Calculated properties

InBiSb2Te6 (No. 8) by PBE+D3(BJ) => lattice constant a 20.01 Å, lattice constant b 4.306 Å, lattice constant c 7.429 Å, density 6.976 g/cm³, mean distance to the nearest neighbour 3.011 Å, β of the conventional cell 97.44 °
manganese bismuthide (No. 194), (11-20) slab, 6.3 Å thick by MS2 => density of states within about 0.2 eV of the Fermi level 0.476 states/eV per atom, spin polarisation near the Fermi level -11.81 %, largest spin moment on one atom 3.803 μB
rocksalt aluminium arsenide by DFT-PBEsol => volume 18 Å³/atom; vs expt.: AlAs (F-43m): volume = 22.67 Å³/atom (diffraction)
Nb2Ta5C7 (No. 12) by PET-MAD-S 1.6 (machine-learned potential) => formation energy -0.7 eV/atom
PtCoSi4 (R-3m), (11-20) surface, 7.7 Å film by DFT-PBE => work function 5.1 eV
NiCrTe2, film, in (11-20) orientation,, approx. thickness 8 Å, Se instead of the outermost Te by DFT-PBE => calculated band gap 0.0 eV
V2CB, film, in (110) orientation,, roughly 8 Å in thickness, a {100} face of the cubic parent, outermost vanadium substituted with chromium by DFT (LDA) => net magnetic moment 0.0 μB/atom
In2CS (No. 156), (11-20) slab, 5.7 Å thick by DFT-PBEsol => surface energy 0.9 J/m2
aluminium nitride, atomically thin sheet by DFT-PBEsol => ionization energy 5.4 eV
AlIn2ScN4 (No. 8), (010) slab, 5.1 Å thick by DFT-PBEsol => electron affinity 3.9 eV
Bi2Sb4Te9, point defect V_{Sb}× (site 1 of 4) in a sheet, 30-atom supercell by PBE+D3(BJ) (remark: doubtful: the moment doesn't fit the electron count, so bands are partly filled on this k-mesh) => calculated widest gap near the Fermi level 0.703 eV, calculated gap between filled and empty levels 0.000 eV
niobium hemicarbide (No. 164), point defect B_{C}, 1 of 9 replaced by DFT-PBE => substitution energy 0.7 eV
sphalerite zinc telluride, point defect P_{Te}, 1 of 16 replaced by PBE+D3(BJ) => calculated widest gap near the Fermi level 1.429 eV, calculated gap between filled and empty levels 0.000 eV; vs expt.: undoped ZnTe (cubic, F-43m): band gap = 2.2 eV (298 K)
GaInAsSb (No. 156), (11-20) slab, 10.7 Å thick by DFT-r2SCAN (remark: doubtful: it includes the strain energy of another functional's geometry) => surface energy 0.5 J/m2
InAlGa10P10As2 (No. 1), point defect P_{i}×, supercell size: 24 atoms, reference: pure elements by DFT-PBE (remark: doubtful: it includes the strain energy of another functional's geometry) => formation energy 2.8 eV
NiPd2RuSi8 (No. 8) by MACE-MPA-0 (machine-learned potential) => elastic Debye temperature 248.0 K
PbBrI (No. 160), atomically thin sheet, 2-layer stack by rev-vdW-DF2 => calculated smallest direct gap 2.573 eV
WPO5 (No. 129) by PET-OMat-S (machine-learned potential) => elastic Debye temperature 545.2 K
fluorite-type CoSi2 (Fm-3m), Cu substituting for Co, 1 in 8 by DFT-r2SCAN => density of states within about 0.4 eV of the Fermi level 0.259 states/eV per atom
zinc(II) chloride (No. 33), (100) slab, 9.6 Å thick by DFT-PBEsol => surface energy 0.3 J/m2
HfSTe (No. 186), atomically thin sheet, 2-layer stack by PBE+D3(BJ) => cleavage energy 0.4 J/m2
sinoite (disilicon dinitride oxide), point defect V_{N}×, 30-atom supercell by LAK => net spin moment of the cell 1 μB, largest spin moment on one atom 0.198 μB
Sn2GeSeTe2 (P21/m), (010) surface, 4.3 Å film by HSE06@PBE => calculated band gap 1.3 eV
SnGeSe2 (No. 11), atomically thin sheet, 3-layer stack by rev-vdW-DF2 (remark: doubtful) => ionization energy 4.5 eV